Compound  Space group  experimental value  Method  Theoretical minimum vertical band gap [eV]
ordered In$_{0.8}$Ga$_{0.2}$N  R$\bar{3}$m, #166  In0.8Ga0.2N (alloy, P63mc): band gap = 0.98 eV (film, 10 K, photoluminescence)  SCAN  0.339